{"formula": "sodium mercury oxide (Na10Hg2O7)", "sg": "No. 5", "xc": "r2SCAN meta-GGA", "average volume per atom [Å³ per atom]": 15.2}
{"formula": "Lu2CTe", "sg": "P-3m1", "xc": "r²SCAN+rVV10", "average volume per atom [Å³ per atom]": 20.4}
{"formula": "silver(I,III) oxide", "sg": "No. 148", "expt.": "AgO (C2/c): volume 13.31 Å³/atom (diffraction)", "xc": "r2SCAN meta-GGA", "average volume per atom [Å³ per atom]": 13.1}
{"formula": "AsMg2N3", "sg": "No. 36", "xc": "HSE06 hybrid DFT", "average volume per atom [Å³ per atom]": 11.9}
{"formula": "Rb4BiSnI3", "sg": "P-3m1", "xc": "r²SCAN+rVV10", "average volume per atom [Å³ per atom]": 44.5}
{"formula": "thallium tricyanomethanide", "sg": "No. 2", "xc": "r2SCAN meta-GGA", "average volume per atom [Å³ per atom]": 19.1}
{"formula": "LiCoV2O7", "sg": "C2", "xc": "r²SCAN+U", "average volume per atom [Å³ per atom]": 11.0}
{"formula": "YPdGa intermetallic", "sg": "No. 62", "xc": "DFT-LDA", "average volume per atom [Å³ per atom]": 18.5}
{"formula": "cesium rubidium scandium chloride (Cs3Rb3Sc2Cl12)", "sg": "No. 230", "xc": "r²SCAN+rVV10", "average volume per atom [Å³ per atom]": 36.9}
{"formula": "lithium orthotitanate", "sg": "No. 114", "xc": "r2SCAN meta-GGA", "average volume per atom [Å³ per atom]": 9.4}
{"formula": "lithium carbonate", "sg": "No. 44", "expt.": "Li2CO3 (C2/c): volume 9.74 Å³/atom (diffraction)", "xc": "r²SCAN+rVV10", "average volume per atom [Å³ per atom]": 9.6}
{"formula": "magnesium hafnium fluoride (MgHfF6)", "sg": "No. 225", "xc": "HSE06 hybrid DFT", "average volume per atom [Å³ per atom]": 15.9}
{"formula": "black phosphorus (P)", "sg": "No. 64", "expt.": "volume 19.03 Å³/atom (293 K, diffraction)", "xc": "DFT (PBE)", "average volume per atom [Å³ per atom]": 21.3}
{"formula": "beryllium tetrafluoroborate", "sg": "No. 5", "xc": "r2SCAN meta-GGA", "average volume per atom [Å³ per atom]": 13.0}
{"formula": "O6PbRa2Te", "sg": "No. 148", "xc": "r2SCAN meta-GGA", "average volume per atom [Å³ per atom]": 16.8}
{"formula": "Na(HF)2F·H2O", "sg": "No. 20", "xc": "r²SCAN+rVV10", "average volume per atom [Å³ per atom]": 9.8}